Compound & Symmetry & Method & Cell volume per atom [Å³/atom] & expt. \\
\hline
HfSnO$_3$ & R$\bar{3}$ & r2SCAN+rVV10 & 17.0 & - \\
Na$_3$BaCa$_3$ & P$\bar{6}$m2 & r2SCAN meta-GGA & 43.5 & - \\
IrSiS & P2$_1$/c & r2SCAN+rVV10 & 15.6 & - \\
LiTaSe$_2$ & R$\bar{3}$m & HSE06 hybrid DFT & 17.8 & - \\
Hf$_3$Se & Cmcm & r2SCAN meta-GGA & 20.0 & - \\
Cs$_2$CdCoO$_4$ & I$\bar{4}$ & r2SCAN+U & 19.7 & - \\
Ge2Te3 & P1 & r2SCAN+rVV10 & 35.2 & - \\
CaTi$_2$NbIn$_2$ & P4/mmm & r2SCAN meta-GGA & 21.3 & - \\
PtSnS$_4$ & P$\bar{3}$m1 & r2SCAN+rVV10 & 21.0 & - \\
Al$_2$Ge$_2$O$_7$ & C2/c & r2SCAN meta-GGA & 11.5 & volume = 11.39 Å³/atom (diffraction) \\
CuRuSe$_4$ & P2$_1$/c & r2SCAN meta-GGA & 18.5 & - \\
Pa3Tc2CoSn3 & P-62m & r2SCAN meta-GGA & 20.5 & - \\
Ba2Sr2Al2TaNbO12 & Pmmm & HSE06 hybrid DFT & 12.2 & - \\
Pt$_2$ThSe$_4$ & I4$_1$/a & r2SCAN+rVV10 & 22.9 & - \\
Mg$_4$Cu$_3$AgSb$_4$ & I$\bar{4}$c2 & r2SCAN+rVV10 & 20.0 & - \\
CaCr$_2$O$_7$ & P2$_1$ & r2SCAN meta-GGA & 19.0 & - \\